## scacchite (manganous chloride) in No. 166
MS2 results
formation energy: -1.32 eV/atom
expt.: formation enthalpy = -483.8 kJ/mol (298 K)

## Na2CdSnS4 in No. 5
PBE results
formation energy: -0.80 eV/atom

## hexagonal tantalum diboride
vdW-DF3-opt2 results
formation energy: -0.66 eV/atom
expt.: formation enthalpy = -209.2 kJ/mol (hexagonal, 298 K)

## Sb2O3 in Fd-3m
optB88-vdW results
formation energy: -1.44 eV/atom
expt.: formation enthalpy = -1423.2 kJ/mol for Sb4O6 (cubic, 298 K)

## A15 V3Ir
r2SCAN+rVV10 results
formation energy: -0.56 eV/atom

## Pr3Ga3Ge2O10S3 in No. 190
PBEsol results
formation energy: -2.17 eV/atom

## alpha-hexaboron monoxide
PBEsol results
formation energy: -0.72 eV/atom

## Zn2In2S5 in No. 160
r2SCAN results
formation energy: -0.79 eV/atom

## rhombohedral Bi2Te3 in R-3m
PBE results
formation energy: -0.24 eV/atom
expt.: formation enthalpy = -78.24 kJ/mol (298 K)

## β-germanium disulphide
LAK results
formation energy: -0.41 eV/atom
expt.: formation enthalpy = -125 kJ/mol (at 298 K, by fluorine bomb calorimetry)

## BaYb2CuO5 in No. 62
r2SCAN+D3 results
formation energy: -2.81 eV/atom

## yttrium gallium garnet (YGG)
r2SCAN+rVV10 results
formation energy: -2.88 eV/atom

## BaSn2S5 in No. 56
r2SCAN results
formation energy: -1.02 eV/atom

## CaIrO3 in Cmcm
vdW-DF-cx results
formation energy: -1.83 eV/atom

## PtHg in No. 123
OFR2 results
formation energy: -0.01 eV/atom

## holmium diboride in No. 191
PBE0 results
formation energy: -0.65 eV/atom